First-principles data

formula & symmetry & case & experimental value & functional & remark & result \\
\hline
KCdTlCl$_6$ & P312 & - & - & GGA-PBEsol & - & C$_{33}$ 13.50 GPa; C$_{44}$ 6.32 GPa; Poisson's ratio (Voigt–Reuss–Hill average) 0.328; isotropic aggregate V$_P$ 2.594 km/s; speed of sound (shear waves, polycrystal) 1.311 km/s; Debye temperature from elastic constants 141.0 K \\
Sc$_2$HfTe$_4$ & Cmmm & under biaxial strain of +1% in the (001) plane & - & SevenNet-0 (machine-learned potential) & - & strain energy per atom 1.035 meV atom⁻¹; avg. in-plane stress (+ = tension) 0.583 GPa \\
Cu$_4$Al$_3$ & Immm & - & - & r²SCAN & - & formation energy per atom -0.18 eV per atom \\
RbCd$_4$P$_2$As & R$\bar{3}$m & - & - & PBEsol+D3(BJ) & - & theoretical VBM–CBM gap 0.00 eV \\
YNbO$_4$ & C2/m & - & - & optPBE-vdW & - & relative energy E$_{rel}$ (reference: I41/a structure) 105.2 meV atom⁻¹ \\
Hg3S2Se & Cmc21 & - & - & HSEsol & - & theoretical VBM–CBM gap 0.17 eV \\
LaYIn$_2$S$_6$ & Pmn2$_1$ & - & - & DFT-LDA & doubtful: the cell and its end members may not have kept one structure & mixing enthalpy with respect to Pnma YInS$_3$ and Pnma LaInS$_3$ 1.958 meV atom⁻¹ \\
alpha-quartz SiO2 & P3221 & - & volume = 12.54 Å³/atom (diffraction) & GGA-PBEsol & - & volume per atom 12.8 Å^3/atom \\
ordered Cd$_{0.2}$Zn$_{0.8}$Se$_{0.2}$Te$_{0.8}$ & Imm2 & - & - & MACE-MPA-0 (machine-learned potential) & without LO-TO splitting & ω$_{max}$(Γ) 197 cm-1 \\
Cu$_2$TeI$_6$ & R$\bar{3}$ & - & - & HSE06+D3(BJ) & - & harmonic mean of the directional hole effective masses 0.639 m_e; arithmetic mean of the Voigt and Reuss shear moduli 10.88 GPa; modulus of elasticity (Hill average) 27.76 GPa; C$_{11}$ 47.90 GPa; C$_{12}$ 18.66 GPa; C$_{13}$ 8.98 GPa \\
TiIrSi$_2$ & Pmn2$_1$ & - & - & r²SCAN & - & volume per atom 14.0 Å^3/atom \\
MgPb$_2$Zn$_2$Se$_5$ & I$\bar{4}$m2 & - & - & HISS & without LO-TO splitting & ω$_{max}$(Γ) 314 cm-1 \\